First-principles data

At the MACE-MPA-0 (machine-learned potential) level, trigonal C1 N2 Sn1 Ti2 (P3m1) (remark: without LO-TO splitting) shows a top zone-centre optical mode of 527 cm-1.
According to PBEsol, L12 Ni$_3$Mn (Pm$\bar{3}$m) (remark: without LO-TO splitting) has a top zone-centre optical mode of 300 cm-1.
According to LDA, beta-Li3N (P63/mmc) (+2.25% biaxial strain in the (10-10) plane) (remark: without LO-TO splitting) has a top zone-centre optical mode of 621 cm-1.
At the PBEsol level, wurtzite GaN (+2% [0001] uniaxial strain, lateral dimensions fixed) (remark: without LO-TO splitting) shows a top zone-centre optical mode of 652 cm-1. As measured, unstrained GaN (P63mc) has a highest zone-centre phonon of 692 cm⁻¹ (300 K, inelastic x-ray scattering).
At the PBE+D3 level, a sheet of GaSe (remark: without LO-TO splitting) shows a top zone-centre optical mode of 305 cm-1.
At the GFN1-xTB (tight binding) level, wurtzite InN (P6$_3$mc) (+2% isotropic strain within the (0001) plane) (remark: without LO-TO splitting) shows a top zone-centre optical mode of 419 cm-1. As measured, InN (F-43m) has a highest zone-centre phonon of 457 cm⁻¹ (film, Raman scattering).
According to optB88-vdW, HgZnSSe (R3m) (at 1 GPa) (remark: without LO-TO splitting) has a top zone-centre optical mode of 290 cm-1.
According to MACE-MPA-0 (machine-learned potential), monoclinic Al1 Ga3 In4 N8 (Pm) (remark: without LO-TO splitting) has a top zone-centre optical mode of 667 cm-1.